| Crystal | Space group | System | measured | Method | Remark | Calculated Eg (direct) [eV] |
|---|---|---|---|---|---|---|
| Sb6SeTe8 | Cm | - | - | PBE+D3(BJ) | doubtful: the gap is so narrow that the bands may be crossed or inverted | 0.108 |
| Sn2InTaO6 | P4/mmm | - | - | HSE06@PBE | - | 2.810 |
| Ca2TiSnO6 | Pmm2 | on the lattice of Pb2TiSnO6 | - | LDA+U | - | 2.836 |
| orthorhombic perovskite rubidium niobate | - | - | - | GW (G0W0 from PBE) | - | 4.362 |
| ZrSi7C8 | P3m1 | - | - | HSE06@PBE | - | 1.867 |
| ordered PbSe0.5Te0.5 | P-4m2 | - | PbSe0.5Te0.5 (alloy, Fm-3m): band gap = 0.3 eV (300 K, optical gap) | HSE06 | - | 1.295 |
| ordered Sn0.2Si0.8C | P3m1 | +2% [0001] uniaxial strain, lateral dimensions fixed | - | HSE06@PBE | - | 3.335 |
| HfSn3S8 | R-3m | +1.5% (0001) biaxial strain, out-of-plane dimension fixed | - | PBE0@PBE | - | 2.303 |
| TlGeI3 | R3m | - | - | HSE06@PBE | - | 1.289 |
| MgZnO2 | P3m1 | -1% uniaxial strain along [1-100] | MgZnO2 (alloy, P63mc): band gap = 4.5 eV (film) | GW (G0W0 from LDA) | - | 3.633 |
| CsO3Cl | Pmn21 | +3% biaxial strain in the (100) plane | - | PBE | - | 5.418 |
| ordered Sn0.5Ge0.5Se2 | P-3m1 | uniaxial strain ∥ [0001]: -1.2% | - | r2SCAN+D3(BJ) | - | 0.702 |
| InGaAlP3 | P3m1 | initial space group P3m1, form 2 | - | HSE06@PBE | - | 1.693 |
| ordered Hg0.25Zn0.75S | Cm | - | - | HSE06@PBE | - | 2.109 |
| RbAu2Br3 | Cmcm | - | - | LDA | - | 1.266 |
| ordered AlP0.75As0.25 | Amm2 | +2% biaxial strain parallel to (001) | - | GLLB-SC | - | 2.392 |